Calculated properties

With PBE+D3(BJ), we obtain for InGaSSe (P3m1) an a of 3.815 angstrom and a lattice parameter c of 16.12 angstrom.

With DFT (r2SCAN), we obtain for rhombohedral CdHgS2 (R3m) an a of 4.178 angstrom and a lattice parameter c of 20.40 angstrom.

Calculations on hexagonal MoSe2 (P6_3/mmc) (under -3% of biaxial strain in the (0001) plane) with PBE+D3(BJ) yield an a of 3.180 angstrom and a lattice parameter c of 12.87 angstrom. As measured, unstrained MoSe2 (P63/mmc) has a = 3.291, c = 12.937 Å (powder XRD).

Calculations on γ-CuTi-type ZrAg with DFT (PBEsol) yield an a of 3.445 angstrom, a lattice parameter c of 6.530 angstrom, a D_calc of 8.531 g/cm3, a mean nearest-neighbor separation of 2.877 angstrom and a shortest interatomic contact of 2.850 angstrom. Experimentally, ZrAg (P4/nmm) has a = 3.47 Å (TiCu type (B11)).